Calculated properties

1. Li2H6SeSO10 (P1), (010)-plane biaxial strain: -0.8%: HSEsol calculated band gap 6.07 eV
2. ordered Rb0.5K0.5MgF3 (P4/mmm), (001)-plane biaxial strain: -1.6%: PBEsol average volume per atom 12.7 Å3/atom
3. β-Ge3N4 (P6_3/m): PET-OMAD-S (machine-learned potential) isotropic shear modulus μ (Hill approximation) 78.37 GPa, Young's modulus (Voigt–Reuss–Hill average) 205.9 GPa, second-order elastic constant C11 292.5 GPa, second-order elastic constant C12 152.7 GPa, second-order elastic constant C13 92.80 GPa, second-order elastic constant C33 396.1 GPa [observed: Ge3N4 (γ, spinel, Fd-3m): shear modulus = 141 GPa (nanoindentation)]
4. TiPtTe4 (P2/m): r2SCAN DOS within ~0.2 eV of E_F 0.452 states/eV per atom, spin polarisation of the electronic states near the Fermi level 39.75 %, largest local spin magnetic moment μ_spin 0.250 Bohr magnetons
5. ordered Si0.25Ge0.75O2 (C2): HSE06 calculated direct gap E_g,dir 5.796 eV
6. cubic CsSnI3 (Pm-3m), (111)-plane biaxial strain: -1.6%: PBE average in-plane normal stress (+ tensile, − compressive) -0.307 GPa
7. TaSbO5 (Pm), -3% biaxial strain in the (001) plane: PBEsol maximum first-shell Ta–neighbour separation r_max 2.210 angstrom, relative change in the (001) interplanar spacing 0.560 %
8. beta-Si3N4: PET-MAD-S 1.6 (machine-learned potential) (remark: without LO-TO splitting) highest Γ-point phonon frequency 1045 cm^-1 [observed: highest zone-centre phonon = 1047 cm⁻¹ (Raman)]